r2SCAN meta-GGA run on non-crystalline InGaZnO4, O atom (bonded to 1 In, 2 Ga and 1 Zn; 2.98 Å from the defect) at an O vacancy (charge 0; the missing O was bonded to 1 In, 1 Ga and 1 Zn; nearest metals Zn at 1.7 Å, Ga at 1.7 Å, In at 2.5 Å, Ga at 2.6 Å and In at 2.9 Å) (remark: not checked against measurements; a learned potential made the glass; includes a lasting rearrangement of the glass; with the core hole its sign may differ) finished: initial-state O 1s core-level binding energy shift relative to the O average in the defect-free film = 0.25 eV, defect-induced initial-state shift in the O 1s binding energy of the same atom = 0.29 eV
RPBE//rev-vdW-DF2 run on the reaction MoHCp(CO)2* → MoCp(CO)2* + H* on Mo(110) (remark: the top lies below the separated reactants or products) finished: ETS − EIS, with the adsorbed reactant as initial state = -0.02 eV
optB88-vdW//rev-vdW-DF2 run on reaction Ru(acac)2(CO)2* → Ru(CH3C(O)CHC(CH2)O)(acac)(CO)2* + H* on Ru(0001) precovered with 1.9 acac per nm², 1.59 nm² cell, acac: acetylacetonate (remark: the same calculation in rev-vdW-DF2 missed its lab check on clean surfaces' barriers) finished: ETS − EIS, with the adsorbed reactant as initial state = 0.28 eV, ETS(covered) − ETS(clean), both relative to the gas phase = 0.61 eV
PBEsol at r2SCAN's lattice run on diamond cubic Si [Fd-3m], B on Si's site next to N on Si's site, charge 0, C3v symmetry finished: ⟨d(N–Si)⟩ (defect N, 3 neighbors, 64-site cell, 1 k-point) = 1.849 Å, ⟨d(B–Si)⟩ (defect B, 3 neighbors, 64-site cell, 1 k-point) = 2.024 Å
optB88-vdW//rev-vdW-DF2 run on adsorbed Ta(CH3O)3N on ε-TaN(10-11) (N termination) (remark: the same calculation in rev-vdW-DF2 missed its lab check) finished: E_f [Ta(s)/CH4(g)/H2O(g)/NH3(g)/H2(g) references] = -3.92 eV
transition-state theory on optB88-vdW//r2SCAN+rVV10 run on methylated amorphous SiO2 with 2.8 Si-CH3/nm² and 1.4 OH/nm² (model of SiOCH), reaction [C6H14Si]H* + RuO4 → [C6H14Si]ORuO2(OH)* at a full inhibitor layer of butyl(dimethylamino)dimethylsilane (bound by SiMe2(nBu)(NMe2) + H* → SiC6H15* + C2H7N; 0.7 per nm²), A = 1.45 nm², P = 10 Pa (remark: not checked against measurements; one patch of a glass that a learned potential made; the slab may have a lower form; with estimated vibrations) finished: log10 of net reaction events per site per second at 150 °C, disregarding competing reactions = -4.6, log10 of net reaction events per site per second at 250 °C, disregarding competing reactions = -3.7, log10 of net reaction events per site per second at 350 °C, disregarding competing reactions = -4.7
transition-state theory on rev-vdW-DF2//r2SCAN+rVV10 run on bare W(110), reaction [C4H3N]H* + MoCl5 → [C4H3N]MoCl4* + HCl at a full inhibitor layer of pyrrole (bound by pyrrole → C4H4N* + ½ H2; 4.7 per nm²), 1.48 nm² cell, gas at 10 Pa (remark: not checked against measurements; each molecule is taken to wait as the bound ion; from a constrained structure, not a true saddle; the adsorbed precursor is ionized, so this holds only at about one per cell; with estimated vibrations) finished: Arrhenius activation energy at 400 °C, relative to the adsorbed state = 1.34 eV, log10 of the rate constant from the adsorbed state in s⁻¹ at 400 °C = 1.4
DFT (PBEsol) run on Al3Zr [I4/mmm], interstitial hydrogen, Al3Zr-type structure (remark: not checked against measurements) finished: formation energy above that of the most favorable H site, at the Al-rich extreme where the formation energy of a native defect falls to zero = 0.00 eV, formation energy above that of the most favorable H site, at the Zr-rich extreme where the formation energy of a native defect falls to zero = 0.00 eV, defect formation energy relative to the lowest-energy H site, with chemical potentials halfway between their extremes = 0.00 eV
a collision-limit estimate on ωB97M(2)//PBE0-D3(BJ) run on gas-phase reaction AlCl2(OH) → AlCl(OH) + Cl (remark: not checked against measurements) finished: log₁₀ of the upper-bound high-pressure-limit rate coefficient in s⁻¹ at 200 °C = -36.8, log₁₀ of the upper-bound high-pressure-limit rate coefficient in s⁻¹ at 300 °C = -27.5, log₁₀ of the upper-bound high-pressure-limit rate coefficient in s⁻¹ at 400 °C = -20.9
rev-vdW-DF2//r2SCAN+rVV10 run on clean TiN(100), reaction Ru(EtCp)(dmpd) → Ru(EtCp)* + dmpd* (Ru(EtCp)(dmpd) = (2,4-dimethylpentadienyl)(ethylcyclopentadienyl)ruthenium) at a full inhibitor layer of aniline (bound by aniline → C6H6N* + ½ H2; 4.5 per nm²), less one molecule per cell,, 1.78 nm² of surface per supercell (remark: not checked against measurements; a structure isn't fully relaxed; from a constrained structure, not a true saddle; its electronic state is in doubt; the inhibitors move aside, over an unknown barrier) finished: barrier height measured from the adsorbed state = 4.42 eV
rev-vdW-DF2 run on delta-MoN [P6_3mc] finished: mean atomic volume = 10.0 A^3/atom [experiment: volume = 10.01 Å³/atom (diffraction)]
LC-ωPBE-D3(BJ)/SMD//B3LYP-D4 run on NH3-assisted hydrolysis of the Si-Cl bond of Si(SiH3)3-Cl (cluster model of halogen-etched Si) in water, plus 3 explicit H2O, etchant conc. 1 M, proceeding associatively (remark: this method missed its lab check; the change with temperature is unreliable; rough, as its top isn't a saddle) finished: log10 of the reaction rate per bond in 1/s from the Eyring equation at 80 °C with 1 M etchant = 6.9
r2SCAN-D4//ωB97X-D3(BJ) run on gaseous Zn(CF3), name: (trifluoromethyl)zinc (remark: not checked against measurements) finished: vertical ionisation energy (VIE) = 8.55 eV, adiabatic ionisation energy = 8.25 eV, vertical first electron affinity = 1.37 eV, adiabatic electron affinity = 1.62 eV, vertical photodetachment energy of the anion = 1.95 eV
HISS run on Ge on In's site near the interface of amorphous HfO2 on amorphous In2O3, 3.1 Å into the amorphous In2O3 from interface 1 (remark: one site in one model; includes a wider rearrangement of the stack; the same calculation in HSE06 missed its lab check) finished: Et − Ev (+3/+1), a-In2O3 = 1.90 eV
B2GP-PLYP-D3(BJ)//ωB97X-D3(BJ) run on the gas-phase dissociative electron attachment e⁻ + GeCl2(SMe2) → GeCl(SMe2)⁻ (as loosely held pieces) + Cl (remark: not checked against measurements) finished: minimum energy thermochemically required for the reaction at 0 K = 3.34 eV
ωB97X-D3(BJ) run on [Si(CH3)3(OCH3)···Si(NH2)4]‡ transition state on the gas-phase pathway to Si(CH3)3(NH2) + Si(NH2)3(OCH3), singlet path; second reactant: a molecular model of an amino group; surface modeled: silicon nitride finished: absolute value of the imaginary frequency = 85 cm⁻¹, Hirshfeld partial charge summed over the first reactant's atoms = -0.07 e
r2SCAN on PBEsol geometries run on Mo3Al [Pm-3n], randomly distributed substitutional Mo on Al sites, concentration 48% on the aluminum sublattice, 12.0 per 100 sites overall finished: approximate relative contribution of aluminum to the PDOS at EF = 0.0 %, approximate relative contribution of molybdenum to the PDOS at EF = 100 %
HSE06 on r2SCAN geometries run on In-Ga-Zn oxide (amorphous, 1:1:4 metal atomic ratio), Zn atom (bonded to 4 O; 3.85 Å from the defect) at interstitial H (charge -1; as H on metal; nearest metals Ga at 1.6 Å, In at 2.2 Å, Zn at 2.5 Å, In at 3.4 Å and Ga at 3.5 Å) (remark: such values missed their lab check; a learned potential made the glass; usually not the lowest form at this charge; includes a lasting rearrangement of the glass; the sign means little, as η is near 1) finished: C_Q(⁶⁷Zn) = -19.3 MHz
DFT (PBEsol) run on an SnS-type monolayer of SnTe, in a form with no polar shift, on the polar form's lattice (remark: not checked against measurements; it has no polar well) finished: E − E_polar = 0.00 meV per 4-atom cell
LC-ωPBE-D3(BJ)/SMD//B3LYP-D4 run on the aqueous cleavage of the Si-O bond of Si(OH)2-O in the ring Si(OH)2O(SiH2O) (a cluster model of strained SiO2) by water, 3 further explicit waters, in pure water, associative path (remark: this method missed its lab check; in ωB97M-V/SMD it lies below a neighboring minimum, so is no barrier from that side) finished: Gibbs free energy change from the isolated reactants to the second transition state (hydrogen transfer) at 25 °C = 9.1 kJ mol⁻¹
rev-vdW-DF2 + harmonic transition-state theory run on outward diffusion of H at the Rh(111) surface, the most weakly bound atom of an adsorbed layer of 14.2 H atoms/nm² (8 per cell), with the others left on the surface, from its most stable site 2.15 to 4.3 Å deep to that up to 2.15 Å deep, no tunneling (remark: not checked against measurements) finished: decimal logarithm of the rate constant k in reciprocal seconds at 200 °C = 7.4, decimal logarithm of the rate constant k in reciprocal seconds at 300 °C = 8.3, decimal logarithm of the rate constant k in reciprocal seconds at 400 °C = 9.0
HSE06-D3//r2SCAN+rVV10 run on benzaldehyde adsorbed on β-Si3N4(0001) with 6.0 F and 6.0 NH per nm², 0.67 intact molecules per nm² (remark: not checked against measurements) finished: adsorption energy (negative if bound) = -0.61 eV
ωB97M-V//PBE0-D3(BJ) run on gas-phase reaction Zr(NMe2)2(OH)2 → Zr(NMe2)2(OH) + OH (remark: not checked against measurements) finished: bond dissociation enthalpy at 298 K = 526.9 kJ mol⁻¹, Gibbs energy change on reaction at 298 K and 1 bar = 486 kJ mol⁻¹, Gibbs energy change on reaction at 500 K and 1 bar = 458 kJ mol⁻¹, Gibbs energy change on reaction at 700 K and 1 bar = 431 kJ mol⁻¹
PBE0-D3(BJ)/SMD//B3LYP-D4 run on the aqueous cleavage of the Zr-O bond of Zr(OH)3-OZr(OH)3 (a cluster model of ZrO2) by F⁻, 3 further explicit waters, etchant at 1 mol/L, a path on which the metal first binds the new group (remark: this method missed its lab check; the metal has fewer neighbors than in many solids, so may react far more easily than its film; the metal may hold too few waters; ωB97M-V's barriers on metals are below measured ones; forms with a further bridge, which can be much lower, were left out) finished: activation free energy at 25 °C (largest rise from the reactants or any earlier minimum, on or off the pathway) = 47.0 kJ mol⁻¹, log10 of the reaction rate per bond in 1/s from the Eyring equation at 25 °C with 1 M etchant = 4.6
RPBE run on threefold-coordinated Ga atom with one dangling bond and three N neighbours, near the interface between SiO2 and the polar faces of GaN, 0.7 Å into the GaN from interface 1, the Ga face, (0001), of GaN against SiO2, total charge 0, reaction: Ga• + H2 → Ga-H + H (remark: one path at one site in one model; the released atom ends up bonded, not free; not checked against measurements) finished: activation energy of the forward reaction = 0.90 eV, Ea,rev = 0.02 eV, energy change of the reaction (products minus reactants) = 0.88 eV
rev-vdW-DF2 run on CHNH* → HCN* + H* on Ni(111) (remark: not checked against measurements) finished: energy of reaction with all species adsorbed separately = -0.24 eV
r2SCAN meta-GGA run on non-crystalline Ga-Zn oxide of metal composition Ga:Zn = 5:1, O atom (bonded to 3 Ga at 1.85 to 1.98 Å), defect-free, melt-quenched sample 1 (remark: such values missed their lab check; a learned potential made the glass; the sign means little, as η is near 1) finished: C_Q (e²qQ/h) of ¹⁷O = 4.25 MHz, electric-field-gradient (EFG) asymmetry η = 0.98
r2SCAN+rVV10 run on M-phase (P21/c) Hf0.5Zr0.5O2 (110) film with 8 layers of metal ions and vacuum on both sides, alternating Hf and Zr planes, 1 H2O adsorbed per 38 Å² cell on each surface (remark: not checked against measurements; sensitive to the arrangement of H) finished: ⟨M–O⟩ bond length of 3-coordinated O at the lower-vacuum-level termination = 2.10 Å, Bader charge averaged over O sites bound to 3 cations on the face of lower vacuum level = -1.30 e, average bond length d of OH with 1 cation neighbor on the lower-vacuum-level side = 2.04 Å, average net Bader charge of OH with 1 cation neighbor at the lower-vacuum-level surface = -0.68 e, mean bond distance of OH bridging 2 cations on the side with the lower vacuum level = 2.14 Å, average Bader charge of OH bonded to 2 cations on the surface with the lower vacuum level = -0.69 e
ωB97M-V//ωB97X-D3(BJ) run on ligand redistribution GeCl4(g) + Si2H6(g) → GeHCl3(g) + SiH3SiH2Cl(g) (remark: not checked against measurements) finished: enthalpy barrier at 298 K with respect to the free reactants on the singlet potential energy surface = 170.1 kJ mol⁻¹
r2SCAN-D4//ωB97X-D3(BJ) run on gas-phase dissociative electron attachment e⁻ + SnH2Me → SnH2 + CH3⁻ (remark: not checked against measurements) finished: minimum energy thermochemically required for the reaction at 0 K = 1.83 eV
r2SCAN-D4//ωB97X-D3(BJ) run on gas-phase dissociative ionization e⁻ + In(allyl)3 → In(allyl)2 + allyl⁺ + 2 e⁻ (remark: not checked against measurements) finished: minimum energy thermochemically required for the reaction at 0 K = 9.82 eV
transition-state theory on rev-vdW-DF2//r2SCAN+rVV10 (no better than guessing on published processes) run on clean Ru(0001) vs. SiOCH modelled as methylated a-SiO2 with 2.8 Si-CH3/nm² and 1.4 OH/nm², initial uptake of bis(ethylcyclopentadienyl)ruthenium after the inhibitor butanoic acid (100 Pa; a full layer wherever it stays), precursor partial pressure 10 Pa (remark: this method missed its lab check on sticking probabilities; first steps on ideal surfaces, not a film's selectivity; one patch of a glass that a learned potential made; the slab may have a lower form; this approach missed its lab check on selectivity; uptake on Ru(0001) is rough) finished: log10 of the Ru(0001)/SiOCH uptake rate ratio at 150 °C = -22.2